crystal & space group & system & theory & mean atomic volume [Å3/atom] & experiment \\
\hline
C2Cl6Br5SeTa & Cmc21 & - & PET-MAD-S 1.6+D3(BJ) (machine-learned potential) & 29.5 & - \\
In2Cu2NiAuHf2 & P-4m2 & - & DFT (PBEsol) & 16.3 & - \\
CaBePH & P3m1 & - & SevenNet-0 (machine-learned potential) & 13.8 & - \\
alpha-CF4 & - & under 2 GPa & r2SCAN+D3(BJ) & 10.9 & CF4 (C2/c) at ambient pressure: volume = 13.32 Å³/atom (diffraction) \\
titanium arsenide Ti2As & Pnma & - & PET-OMat-S (machine-learned potential) & 16.1 & - \\
tungsten ruthenium cobalt silicide WRu3CoSi5 & P4mm & -2.4% (001) biaxial strain & DFT (PBEsol) & 11.9 & - \\
β-Ta2N & - & -0.75% (0001) biaxial strain & DFT (r2SCAN) & 13.2 & - \\
MoPt3NiSi7 & Pmm2 & - & PET-OMat-S (machine-learned potential) & 15.8 & - \\
nickel platinum germanide NiPtGe4 & P21212 & - & hybrid DFT (HSE06) & 16.5 & - \\
C4H2N2O4 & P21/c & under 4.5 GPa & r2SCAN+D3(BJ)-ATM & 8.5 & C4H2N2O4 (P21/c) at ambient pressure: volume = 10.12 Å³/atom (293 K, diffraction) \\
MoCoGaC & P63mc & - & DFT (r2SCAN) & 11.8 & - \\
RbFeI3 & P63/mmc & spins parallel & DFT (PBEsol) & 35.4 & - \\
Y2CI2 & P-3m1 & - & r2SCAN+D3(BJ) & 27.0 & - \\
intermetallic Zr15Ru & Pm-3m & - & DFT (r2SCAN) & 22.4 & - \\
intermetallic Ni4AuIn & C2/m & under 7.5 GPa & CHGNet 0.3.0 (machine-learned potential) & 13.0 & - \\
lanthanum copper nitride La2CuN3 & Immm & - & SevenNet-0 (machine-learned potential) & 15.1 & - \\